H6K3Re(110) surface (Fm-3m), 9.0 Å film
functional: HSE06
remark: doubtful
calculated band gap: 0.64 eV

CsI3Ni (P6_3/mmc)
functional: PBEsol+DMFT
remark: not the ground state
calculated band gap: 3.55 eV
experimental value: optical gap 1.47 eV (powder, diffuse reflectance)

ordered Cs0.5Li0.5I(001) surface (P4/nmm), 10.5 Å film
functional: HSE06
calculated band gap: 4.49 eV

K2MgSSe3Zr (Pm)
functional: GW (G0W0@r²SCAN)
calculated band gap: 2.26 eV

AgF6FeK(100) surface (C2), 8.8 Å film
functional: HSE06
calculated band gap: 2.30 eV

Ge2W, slab cut parallel to the (101) plane, about 12 Å thick
functional: HSE06
calculated band gap: 0.00 eV

Bi2F8Zn(010) surface (C2/m), 11.0 Å film
functional: HSE06
remark: doubtful: the cell may not be fully relaxed
calculated band gap: 5.74 eV

AlLaO3 (Imma)
functional: mBEEF
calculated band gap: 4.48 eV
experimental value: AlLaO3 (R-3c): band gap 5.6 eV (single crystal, optical measurement)

Y8Al (I4/mmm)
functional: LDA
calculated band gap: 0.00 eV

CaO6Ta2(010) surface (C2/m), 3.8 Å film
functional: HSE06
calculated band gap: 5.01 eV
experimental value: bulk CaO6Ta2 (phase not stated): band gap 4.0 eV

BiGeNaTe3(11-20) surface (P3m1), 10.8 Å film
functional: rVV10
calculated band gap: 0.79 eV

CaO3Ru (P6_322)
functional: N12
calculated band gap: 0.00 eV
experimental value: CaO3Ru (Pnma): band gap 0 eV (a metal, no gap)

BaCuBSe3 (C2/m)
functional: HSE06
calculated band gap: 1.48 eV

Al3Nb2Zn (P6_3/mmc)
functional: r²SCAN+SOC
calculated band gap: 0.00 eV

Ba2CaSeO6 (Fm-3m), (110) surface, 5.8 Å film
functional: PBEsol
calculated band gap: 1.81 eV

Co10CrMoTi2W2 (Imm2)
functional: PBEsol+DMFT
calculated band gap: 0.00 eV

CsBrF6 (R-3)
functional: GW (G0W0@HSE06)
calculated band gap: 7.76 eV

CaO2Y2(100) surface (I4/mmm), 3.9 Å film
functional: LDA
calculated band gap: 0.00 eV

Cl6HgPdTl2(010) surface (C2/m), 10.2 Å film
functional: HSE12s
calculated band gap: 3.18 eV

KAuI4 (P21/c), (001) surface, 6.8 Å film
functional: HISS
calculated band gap: 1.76 eV

InAu7Ge2 (I4/mmm), (100) surface, 6.5 Å film
functional: HSE06
calculated band gap: 0.00 eV

ZrSn2Se6 (R-3), sheet, 3 layers
functional: rVV10
remark: doubtful: the gap is so narrow that the bands may be crossed or inverted
calculated band gap: 0.02 eV

Cu2S4SiSr(100) surface (I-42m), 6.1 Å film
functional: HSE06
calculated band gap: 2.55 eV
experimental value: bulk Cu2S4SiSr (trigonal): band gap 3.04 eV

Pd2Te, slab cut parallel to the (001) plane, about 12 Å thick, with Ag for the outermost Pd
functional: HSE06
calculated band gap: 0.00 eV